HfZrVN₃ in I4mm by PBEsol → density 9.315 g/cm^3, mean nearest-neighbor separation 2.146 Å, a-axis length 3.121 Å, length of lattice vector c 13.28 Å, mean V-site bond distance (CN = 6) 2.205 Å
Cs4HgNi3F12 in R-3m by r²SCAN → density 5.548 g/cm^3, mean nearest-neighbor separation 2.239 Å, a-axis length 6.248 Å, length of lattice vector c 30.18 Å, mean Hg-site bond distance (CN = 6) 2.320 Å
AuMg₄As₃ in P-6m2 by PBEsol → density 5.017 g/cm^3, mean nearest-neighbor separation 2.699 Å, a-axis length 4.713 Å, length of lattice vector c 8.930 Å, mean Au-site bond distance (CN = 6) 2.721 Å
calcium titanium trioxide in P4mm by PBEsol → density 3.881 g/cm^3, mean nearest-neighbor separation 1.975 Å, a-axis length 3.813 Å, length of lattice vector c 4.002 Å, mean Ca-site bond distance (CN = 12) 2.767 Å; vs experiment: CaTiO3 (perovskite, Pnma): density = 4 g/cm³ (approximate)
copper aluminum dioxide in P4/mmm by PBE+D3(BJ) → density 4.848 g/cm^3, mean nearest-neighbor separation 1.959 Å, a-axis length 3.610 Å, length of lattice vector c 3.220 Å, mean Al-site bond distance (CN = 4) 1.805 Å; vs experiment: CuAlO2 (rhombohedral, R-3m): density = 5.104 g/cm³ (X-ray)
H₄CoO₂Cl₂ in C2/m by PBEsol → density 2.437 g/cm^3, mean nearest-neighbor separation 1.348 Å, a-axis length 8.464 Å, b lattice parameter 8.098 Å, length of lattice vector c 3.525 Å, conventional-cell β 110.7 deg; vs experiment: density = 2.477 g/cm³ (monoclinic), a = 7.315, b = 8.544, c = 3.581 Å (electron diffraction, on the paper's own axes)
HfCrN₂ in Pmm2 by PBEsol → density 11.00 g/cm^3, mean nearest-neighbor separation 2.107 Å, a-axis length 2.755 Å, b lattice parameter 2.878 Å, length of lattice vector c 4.921 Å, mean Hf-site bond distance (CN = 6) 2.198 Å
InCuNiSn in F-43m by PBEsol → density 8.648 g/cm^3, mean nearest-neighbor separation 2.810 Å, a-axis length 6.489 Å, mean In-site bond distance (CN = 8) 2.810 Å